DFT results

Crystal & Symmetry & Case & Functional & Remark & Result & experiment \\
\hline
LiAgF$_2$ & R-3m, no. 166 & - & RPBE & - & average electron effective mass 1.05 m₀ & - \\
NiCO$_3$ & R-3c, no. 167 & - & PET-OMat-S (machine-learned potential) & not the ground state & volume per atom 9.3 Å3/atom & volume 9.05 Å³/atom (diffraction) \\
ordered In$_{0.5}$Al$_{0.5}$N & Cm, no. 8 & - & PET-OMAD-S (machine-learned potential) & - & volume per atom 12.8 Å3/atom & - \\
MgO & P4$_2$/mnm, no. 136 & - & PET-MAD-S 1.6 (machine-learned potential) & - & volume per atom 12.4 Å3/atom & MgO (Fm-3m): volume 9.33 Å³/atom (298 K, diffraction) \\
ordered W$_{0.5}$Mo$_{0.5}$O$_3$ & - & free-standing 2D crystal, -1.5% biaxial strain in its plane & PET-OMat-S (machine-learned potential) & - & elastic strain energy 6.001 meV atom⁻¹; mean normal membrane stress (tension positive) -3.667 N/m & - \\
PtAgCuNi & Pmmm, no. 47 & - & PET-OMat-S (machine-learned potential) & - & volume per atom 13.9 Å3/atom & - \\
Nb$_3$WPd$_4$Si$_4$ & Pm, no. 6 & - & MACE-MPA-0 (machine-learned potential) & - & volume per atom 14.7 Å3/atom & - \\
cubic ZnTe & - & - & PBE & - & calculated E$_{gap}$ 1.32 eV & band gap 2.26 eV (298 K) \\
Mn2FeNbO6 & R3 & - & r2SCAN & - & net magnetization 0.50 Bohr magnetons per atom & - \\
GeZrO4 & Pc & - & RPBE & - & average electron effective mass 0.97 m₀ & - \\
WMoS2Se2 & P-6m2 & +1.5% biaxial strain in the (0001) plane & GFN1-xTB (tight binding) & doubtful: it relaxed to a cell whose proportions differ from the given one's by over 8% & softest optical mode frequency at q = 0 (negative if unstable) 22.65 cm⁻¹ & - \\
FeCoB2 & Amm2 & +1.5% shear strain between [001] and [100] & PET-OMat-S (machine-learned potential) & - & elastic strain energy 1.052 meV atom⁻¹; shearing stress 2.857 GPa & - \\
SnGeSi2O8 & C2 & +1.6% uniaxial strain along [100] & HSE06@PBE & - & calculated min. direct gap 5.338 eV & - \\
Sc$_2$InAl$_2$N$_5$ & C2/m, no. 12 & - & PBE & - & average electron effective mass 0.55 m₀ & - \\
Ge$_2$Ga$_2$Te$_5$ & P-3m1, no. 164 & - & rVV10 & - & theoretical density 5.965 g cm⁻³; average nearest-neighbour interatomic distance 2.887 angstrom; a-axis lattice constant 4.207 angstrom; lattice parameter c 16.76 angstrom; average Ga-site bond length (6 nearest neighbors) 2.978 angstrom & - \\
ZrPtGe & F-43m, no. 216 & - & HSE06 & - & calculated E$_{gap}$ 1.63 eV & - \\